Computed values

* fcc Fe: GGA-PBE (remark: not the ground state) single-crystal elastic constant C12 147.7 GPa, single-crystal elastic constant C44 181.3 GPa, largest local spin magnetic moment μ$_{spin}$ 1.043 μB, Hill-averaged Poisson ratio 0.229, polycrystalline longitudinal sound velocity 6.702 km/s, transverse acoustic velocity v$_T$ in polycrystalline form 3.973 km/s [observed: C12 = 122 GPa (γ (fcc), single crystal, 1428 K, adiabatic, approximate), C44 = 77 GPa (fcc, 1428 K), ordered moment = 0.7 μB (γ (fcc), for Fe, approximate, metastable γ-Fe at low temperature); Fe (Im-3m): Poisson's ratio = 0.28 (welded), longitudinal speed of sound = 5920 m/s (acoustic wave velocities), transverse speed of sound = 3.23 km/s (polycrystal, 293 K)]
* fcc Ni: GGA-PBE single-crystal elastic constant C12 156.1 GPa, single-crystal elastic constant C44 129.1 GPa, largest local spin magnetic moment μ$_{spin}$ 0.669 μB [observed: C12 = 143.2 GPa (single crystal, 303 K, rectangular parallelepiped resonance), C44 = 123.5 GPa (10 MHz pulse-echo), ordered moment = 0.6 μB (for Ni, reduced to saturation at 0 K)]